Computed values

formula	symmetry	case	method	remark	result	expt.
CuLaBN	P4/nmm	-	r²SCAN	-	ΔE_f -0.9 eV per atom	-
GaZnSr	P63/mmc	-	PBEsol	-	ΔE_f -0.4 eV per atom	-
CuAu-ordered CuInS2	P-4m2	-	r²SCAN	-	unit-cell edge length a 3.932 Å; cell length c 5.489 Å; ρ 4.745 g/cc; average distance from each atom to its closest neighbor 2.357 Å	a = 3.932, c = 5.498 Å (single crystal, single-crystal X-ray diffraction); CuInS2 (chalcopyrite, I-42d): density 4.75 g/cm³
SnZnSb2	R3m	-	PBEsol	-	lowest zone-centre optic mode frequency (negative when imaginary) 32.56 1/cm	-
SrNa2GeCl6	R3	-	r²SCAN	-	ε(0) 13	-
HfS2	Fd-3m	-	r²SCAN	-	G_VRH 33.80 GPa; E_Hill 82.57 GPa; elastic stiffness coefficient c11 81.42 GPa; elastic stiffness coefficient c12 33.42 GPa; elastic stiffness coefficient c44 42.52 GPa; ν_H 0.222	-
GeS2	Ibam	-	PBEsol	-	maximum zone-centre vibrational frequency of the computational cell 444.9 1/cm	-
BaCN2	R-3m	-1% biaxial strain in the (0001) plane	PET-OMat-S (machine-learned potential)	-	V/N 21 Å3/atom	-
Sn2GeSi5	R3m	-	HISS	-	computed smallest direct gap 1.060 eV; harmonic average of the effective mass of holes over crystal directions 0.165 m_0	-
La2AgAu	R-3m	-	HSE06	-	V/N 31 Å3/atom	-
SnHgAg2STe3	Cm	at 8 GPa	PET-OMat-S (machine-learned potential)	without LO-TO splitting	maximum zone-center phonon frequency (no LO-TO splitting) 341 1/cm	-
TiMo2Si2C5	R3m	+1% biaxial strain in the (0001) plane	r²SCAN	without LO-TO splitting	maximum zone-center phonon frequency (no LO-TO splitting) 783 1/cm	-
Sc6N3SO2	C2/m	-	PBEsol	-	B_0 176 GPa	-
Ti2MnIn	Cmmm	-	r²SCAN	-	V/N 16 Å3/atom	-
Al4Co6NbTa	I4/mmm	-2.25% biaxial strain in the (001) plane	r²SCAN	-	lowest zone-centre optic mode frequency (negative when imaginary) 106.2 1/cm	-
WTi2	I4/mmm	-	PET-OMAD-S (machine-learned potential)	-	B_0 133 GPa	-
Sn2HfS4Se2	P-3m1	-	r2SCAN+D3(BJ)	-	electron band mass 0.45 m_0	-
ZnS	P3m1	+2% biaxial strain in the (11-20) plane	HSEsol	-	computed smallest direct gap 3.016 eV	unstrained ZnS (sphalerite, F-43m): band gap 3.6 eV (at Γ)
AlZnBS4	I-4	-	r2SCAN+D4	doubtful: it includes the strain energy of another functional's geometry	ΔE_f -1.0 eV per atom	-
Pb2Ca6NF	Fm-3m	-	WC	-	computed VBM–CBM gap 0.1 eV	-
L12 Ir3Ta	-	-	rev-vdW-DF2	-	lowest zone-centre optic mode frequency (negative when imaginary) 125.0 1/cm	-
Ag2BaS2	P-3m1	-	PBEsol	-	G_VRH 20.16 GPa; E_Hill 54.58 GPa; elastic stiffness coefficient c11 100.7 GPa; elastic stiffness coefficient c12 41.21 GPa; elastic stiffness coefficient c13 42.87 GPa	-
MgSn3O4	I4mm	-	mBJ	-	harmonic average of the effective mass of holes over crystal directions 2.246 m_0	-
Ta3CN2	Amm2	-	r²SCAN	-	unit-cell edge length a 2.923 Å; b lattice parameter 9.184 Å; cell length c 5.194 Å; ρ 13.88 g/cc; average distance from each atom to its closest neighbor 2.091 Å	-